Calculated properties

| formula | symmetry | system | measured | theory | remark | result |
|---|---|---|---|---|---|---|
| HfSeTe | - | sheet, two layers, parallel, Te over Se | - | PBE+D3(BJ) | doubtful | work function Φ 4.8 eV |
| tantalum(IV) sulfide | - | free-standing 2D crystal, bilayer, 180° twist, S on top of Ta | - | r2SCAN | - | work function Φ 6.1 eV |
| Ba2F2BrCl | P21/m, No. 11 | periodic 2/2 multilayer | - | PBEsol | - | density 5.049 g/cm³; mean nearest-neighbor separation 2.828 angstrom; a-axis length 7.269 angstrom; lattice parameter b 4.398 angstrom; c-axis lattice parameter 8.805 angstrom; lattice angle β of the conventional cell 90.11 deg |
| Bi2Se3 | - | sheet, two layers, turned 180°, Se over Bi | - | PBE+D3(BJ) | - | IP 5.6 eV |
| ordered Zn0.5Cd0.5S | Pmmm, No. 47 | periodic 3/3 multilayer | - | r2SCAN | - | density 5.482 g/cm³; mean nearest-neighbor separation 2.575 angstrom; a-axis length 3.687 angstrom; lattice parameter b 5.312 angstrom; c-axis lattice parameter 11.22 angstrom; mean nearest-neighbour (NN) distance of cadmium for a coordination number of 6 2.698 angstrom |
| L10 CoPt | P4/mmm | 1 + 1 superlattice | CoPt (P4/mmm): ordered moment 1.7 μB (for Co, on a powder) | WC | - | density of states N(E) averaged over approximately E_F ± 0.4 eV 1.171 states/eV per atom; spin polarization P close to the Fermi level -63.55 %; maximum local spin moment 2.001 μ_B |
| BST50 | Pmma, No. 51 | periodic 2/2 multilayer | - | r2SCAN | doubtful | hole eff. mass (directional harmonic avg.) 1.190 m₀ |
| B4AsPSb2 | R3m, No. 160 | periodic 1/1 multilayer | - | revPBE | - | m_e* 0.32 m₀ |
| PbGeC2 | P63mc | - | - | PBE+D3(BJ) | - | cell volume per atom 15 Å3/atom |
| aluminum monoxycarbide | R3m, No. 160 | - | Al2CO (wurtzite, P63mc): density 3.09 g/cm³ (X-ray density) | PBEsol | - | density 2.987 g/cm³; mean nearest-neighbor separation 1.915 angstrom; a-axis length 3.231 angstrom; c-axis lattice parameter 15.12 angstrom; mean nearest-neighbour (NN) distance of aluminum for a coordination number of 4 1.953 angstrom |
| SrPd2AsSb | I4mm, No. 107 | - | - | MACE-MPA-0 (machine-learned potential) | - | cell volume per atom 22 Å3/atom |
| Mo2W2S4Se3Te | Pm, No. 6 | periodic 2/2 multilayer | - | rev-vdW-DF2 | - | m_e* 0.69 m₀ |